According to GGA-PBEsol, the (11-20) facet of rhombohedral Cd$_{2}$PCl (R3m) (film 6.5 angstroms in thickness) has an electron affinity of 4.00 eV. According to revPBE, a neutral As vacancy in tetragonal Al$_{2}$AsP (P-4m2) (supercell size: 32 atoms, reference: pure elements) (remark: doubtful: it includes the strain energy of another functional's geometry) has a formation energy E$_{f}$ of 3.63 eV. At the MS2 level, Cl substituting for Se (site 1 of 3) in TaMoSSe3 (P3m1) (under +1% of biaxial strain in the (0001) plane, 16.7% Cl) shows a mean density of states in a window of roughly ±0.4 eV centred on E$_{F}$ of 0.186 states/eV per atom. According to GGA-PBEsol, the (11-20) facet of rhombohedral PbMgSSe (R3m) (film 6.0 angstroms in thickness) has an E$_{vac}$ − E$_{VBM}$ of 4.54 eV. According to GGA-PBEsol, tetragonal Al$_{2}$PSb (P-4m2) has a unit cell dimension a of 4.104 Å and a cell length c of 5.817 Å. At the HSE06+D3(BJ)-ATM level, TaP (I41md) shows a theoretical band gap of 0.00 eV. In the lab, it shows a band gap of 0 eV (metallic, no gap). At the GGA-PBE level, a neutral Fe vacancy in tetragonal FeNi$_{4}$ (I4/m) (supercell size: 30 atoms) shows a mean density of states in a window of roughly ±0.4 eV centred on E$_{F}$ of 1.208 states/eV per atom, a spin polarisation near the Fermi level of -62.54 %, a M$_{tot}$ per cell of 29.3 μB and a highest spin magnetic moment among all atomic sites of 2.829 μB. At the r²SCAN level, a (100) film of AgCuIn4 (about 10 Å thick, with Sn for the outermost In) shows an E$_{vac}$ − E$_{F}$ of 4.34 eV. According to GGA-PBEsol, the (110) facet of tetragonal MnCoAl$_{2}$ (P4/mmm) (film 5.9 angstroms in thickness) has an E$_{vac}$ − E$_{F}$ of 4.77 eV. According to GGA-PBEsol, orthorhombic TiSiO$_{4}$ (Cmmm) has a unit cell dimension a of 6.252 Å, a b-axis length of 6.307 Å, a cell length c of 2.793 Å, a mass per unit volume of 4.220 g/cm^3, a mean nearest-neighbour distance of 1.831 Å and a minimum atomic pair distance r$_{min}$ of 1.814 Å. According to MACE-MPA-0 (machine-learned potential), a neutral C vacancy (site 2 of 4) in monoclinic TaNb$_{2}$C$_{3}$ (P2/m) (supercell size: 24 atoms, reference: pure elements) has a formation energy E$_{f}$ of 0.07 eV. According to MACE-MPA-0 (machine-learned potential), monoclinic CoNiB$_{2}$ (C2/m) has a bulk modulus K of 254 GPa. At the TPSS level, the (001) facet of rock-salt LuN (film 9.4 angstroms in thickness) shows an electron affinity of 2.94 eV. At the GGA-PBE level, the (11-20) facet of WC-type MoN (film 10.0 angstroms in thickness) shows a DOS at the Fermi level of 0.468 states/eV per atom. At the r²SCAN level, S substituting for B (6-fold site) in triclinic MnIrB$_{2}$P$_{2}$ (P1) (sublattice concentration 1/12) shows a mean density of states in a window of roughly ±0.4 eV centred on E$_{F}$ of 0.269 states/eV per atom, a spin polarisation near the Fermi level of 10.83 %, a M$_{tot}$ per cell of 9.309 μB and a highest spin magnetic moment among all atomic sites of 2.751 μB. According to HSE, a sheet of Sb2STe2 (R3m) (2 layers) (remark: doubtful) has an electron affinity of 3.84 eV.